DFT results

compound	space group	case	method	remark	result	experiment
Pd4SiGe	P-6m2	at 6 GPa	DFT (PBEsol)	-	lattice parameter a 4.182 Å; length of lattice vector c 5.485 Å; density 10.52 g/cm3; mean NN distance 2.513 Å; minimum first-shell distance around Si 2.414 Å; largest Si–ligand distance in the first coordination shell 2.414 Å	-
CuAu-ordered GaAs0.5P0.5	-	-	SCAN	-	calculated minimum direct band gap 1.427 eV	GaAs0.5P0.5 (alloy, F-43m): smallest direct gap = 2.04 eV (polycrystal, 1e+17 carriers per cm³, 300 K, electroreflectance)
TiAl	P-6m2, No. 187	-	MACE-MPA-0 (machine-learned potential)	without LO-TO splitting	highest Γ-point phonon frequency 215 cm-1	-
CdV2SnO6	R3, No. 146	-	PET-OMat-S (machine-learned potential)	-	atomic volume 13 Å³/atom	-
FeSi-type RuSi	P213	-	PW91	-	shear modulus (VRH average) 103.2 GPa; aggregate Young's modulus Y (VRH) 265.2 GPa; elastic constant C11 296.0 GPa; elastic constant C12 159.1 GPa; elastic constant C44 136.0 GPa	-
CoAgC2	Amm2, No. 38	-	DFT (PBE)	-	mean density of states in a window of roughly ±0.2 eV centred on EF 0.534 states/eV per atom; ⟨vF⟩ 2.776 10⁵ m/s	-
Bi2FeAlO6	R-3, No. 148	(0001) biaxial strain, ε∥ = +2%, ε⊥ = 0	DFT (PBE)	-	net magnetization 0.5 μB/atom	-
Sn2Al	I4/mmm	-4.5% uniaxial strain along [110], other dimensions held	DFT (PBEsol)	-	mean density of states in a window of roughly ±0.2 eV centred on EF 0.526 states/eV per atom	-
C15 CaPd2	-	at 3 gigapascals	r2SCAN meta-GGA	-	mean density of states in a window of roughly ±0.2 eV centred on EF 0.503 states/eV per atom	-
ordered AlP0.25As0.5Sb0.25	I-42m, No. 121	-	GFN1-xTB (tight binding)	-	atomic volume 22 Å³/atom	-
AuAg2Sn3	Fmm2, No. 42	-	DFT (PBEsol)	-	lattice parameter a 5.545 Å; unit cell dimension b 9.608 Å; length of lattice vector c 9.545 Å; density 10.04 g/cm3; mean NN distance 2.837 Å; minimum first-shell distance around Au 2.844 Å	-
PbZrO3	Pm-3m, No. 221	at 5 gigapascals	HSEsol	-	calculated minimum direct band gap 3.406 eV	-
MoAg6	Fm-3m, No. 225	-1.5% uniaxial deformation along [111]	DFT (PBEsol)	-	atomic volume 19 Å³/atom	-
GaInO3	R32, No. 155	uniaxial strain ∥ [0001]: +1.5%, transverse dimensions constant	DFT (PBEsol)	-	calculated minimum direct band gap 1.649 eV	unstrained GaInO3 (β-Ga2O3 type, C2/m): band gap = 3.3 eV (approximate)
MnPtNi6	Fm-3m, No. 225	ε_biax = +2.4% in the (111) plane	DFT (PBEsol)	-	atomic volume 12 Å³/atom	-
hexagonal La2O3	P-3m1, No. 164	at 9 gigapascals	DFT (PBEsol)	-	atomic volume 15 Å³/atom	La2O3 (Ia-3) at ambient pressure: volume = 18.62 Å³/atom (diffraction)